DFT results

* Ca2PbF6 [P-3m1]: LAK average electron effective mass 0.70 m_e
* TiSiO4 [Cmmm]: GW (G0W0 from LDA) computed band gap 2.87 eV
* ordered Cd0.75Zn0.25S [P3m1]: DFT-PBE (remark: without LO-TO splitting) maximum zone-center phonon frequency (no LO-TO splitting) 309 cm-1
* zinc-blende gallium nitride [F-43m], +3% uniaxial strain along [111]: Tersoff (force field) volume per atom 11.6 A^3/atom [experimental value: unstrained GaN (P63mc): volume 11.52 Å³/atom (diffraction)]
* powellite (calcium molybdate), -0.5% biaxial strain in the (001) plane: DFT (r2SCAN) unit cell dimension a 5.200 Å, c 11.43 Å, density 4.300 g/cm^3, mean nearest-neighbor separation 1.887 Å, d_min(O–first shell) 1.776 Å, distance from oxygen to the furthest atom in its first coordination sphere 1.776 Å [experimental value: unstrained CaMoO4 (scheelite, I41/a): a = 5.226, c = 11.43 Å (298 K, X-ray diffraction); unstrained CaMoO4 (tetragonal, I41/a): density 4.35 g/cm³ (298 K)]
* sodium tetrasulfide (NaS2) [I-42d]: RPBE+D3 volume per atom 23.0 A^3/atom [experimental value: volume 22.62 Å³/atom (diffraction)]
* LaCaAlTiO6 [F-43m]: SevenNet-0 (machine-learned potential) (remark: without LO-TO splitting) maximum zone-center phonon frequency (no LO-TO splitting) 819 cm-1
* calcium cyanamide (CaCN2) [R-3m], +2.4% uniaxial strain along [11-20]: PET-OMat-S (machine-learned potential) strain energy Es 2.009 meV per atom, σ_uniaxial (tensile > 0) 1.803 GPa
* WSeTe [P63mc], +1% uniaxial strain along [11-20]: PBE+D3(BJ) (remark: without LO-TO splitting) maximum zone-center phonon frequency (no LO-TO splitting) 279 cm-1
* ordered RuGe0.75Si0.25 [R3], -2.25% biaxial strain in the (0001) plane, other dimensions held: DFT (r2SCAN) computed minimum vertical band gap 0.314 eV
* hexagonal Sb2Te [P-3m1]: DFT (LDA) (remark: doubtful) electronic density of states near the Fermi level (within about 0.2 eV) 0.080 states/eV per atom
* ordered Cd0.25Hg0.25Zn0.5S [Cm], -3.6% biaxial strain in the (010) plane, other dimensions held: DFT-PBE computed minimum vertical band gap 0.999 eV
* HfZrO3Te, 2D slab, +2% uniaxial strain along a shortest lattice vector: DFT-PBE (remark: doubtful) ionisation energy 5.05 eV
* In4BAl3N8 [Cm]: DFT (LDA) average electron effective mass 0.16 m_e
* TiRuO4 [P-421m], +1% uniaxial strain along [001], other dimensions held: DFT-PBE wavenumber of the lowest-lying optical phonon at the Brillouin zone centre (negative if imaginary) 72.57 cm-1
* YAlN2 [P3m1]: PET-OMat-S+D3(BJ) (machine-learned potential) elastic stiffness c44 23.01 GPa, polycrystalline Poisson's ratio ν (Hill average) 0.373, longitudinal sound speed in the polycrystalline material 6.554 km/s, polycrystalline transverse sound velocity 2.947 km/s, θD from the mean sound velocity 409.9 K
* TiSi2O6 [C222], C222 order with 33% unlike pairs: rigid-ion Morse (force field) volume per atom 15.4 A^3/atom
* ScGaO3 [C2/m], -3% uniaxial strain along [100]: DFT-PBEsol computed minimum vertical band gap 3.526 eV
* NaSr2SiI [P4mm]: vdW-DF-C09 K0 20 GPa
* Li4CoZnIn2 [R3m], +1.6% biaxial strain in the (10-10) plane: PW91 electronic density of states near the Fermi level (within about 0.2 eV) 0.467 states/eV per atom
* KLaTi2O6 [Amm2], -1% uniaxial strain along [100]: DFT-PBEsol (remark: doubtful) hole effective mass (harmonic mean over directions) 1.208 m_e
* body-centered cubic tantalum, at 20 GPa: ADP (force field) volume per atom 16.5 A^3/atom [experimental value: Ta (Im-3m) at ambient pressure: volume 18.01 Å³/atom (diffraction)]
* Ni2SnBi [P-6m2], at 8 GPa: DFT (r2SCAN) unit cell dimension a 3.940 Å, c 15.15 Å, density 10.88 g/cm^3, mean nearest-neighbor separation 2.540 Å, d_min(Sn–first shell) 2.560 Å, distance from tin to the furthest atom in its first coordination sphere 2.607 Å
* cubic perovskite calcium titanate: B3LYP computed band gap 3.61 eV [experimental value: CaTiO3 (Pnma): band gap 3.3 eV (powder, diffuse reflectance)]
* Lu3Mn2C6 [P63/m]: DFT-PBE largest atomic spin magnetic moment 1.620 μ_B
* ordered HgBr0.5I0.5 [I4mm]: DFT (r2SCAN) volume per atom 34.8 A^3/atom
* ordered BaHf0.5Zr0.5O3 [P4/mmm]: DFT (LDA) (remark: doubtful) hole effective mass (harmonic mean over directions) 1.169 m_e
* WSSe, 2D slab, +1% uniaxial strain along a shortest lattice vector: DFT (r2SCAN) unit cell dimension a 3.281 Å, b lattice parameter 5.601 Å, mean nearest-neighbor separation 2.446 Å, vertical distance between the top and bottom atoms 3.421 Å, d_min(S–first shell) 2.400 Å, distance from sulfur to the furthest atom in its first coordination sphere 2.414 Å
* Fe4CuNi2 [R-3m]: WC electronic density of states near the Fermi level (within about 0.2 eV) 1.054 states/eV per atom, spin polarisation near the Fermi level -66.98 %, largest atomic spin magnetic moment 2.708 μ_B
* YVO3 [Imma], -2% uniaxial strain along [010]: DFT-PBEsol computed band gap 0.00 eV [experimental value: unstrained YVO3 (orthorhombic perovskite, G-type spin and C-type orbital order, Pnma): band gap 1.5 eV (single crystal, 10 K, reflectivity with Kramers-Kronig analysis)]
* NbW3Si8 [Cmmm]: TPSS (remark: doubtful: the k-mesh, or the interpolation on it, may be too coarse) electronic density of states near the Fermi level (within about 0.4 eV) 0.233 states/eV per atom
* GeGa2Te4 [R3m]: rev-vdW-DF2 density 6.324 g/cm^3, mean nearest-neighbor separation 2.801 Å, unit cell dimension a 4.074 Å, c 39.59 Å, mean distance between the gallium site and the 6 closest atoms 2.878 Å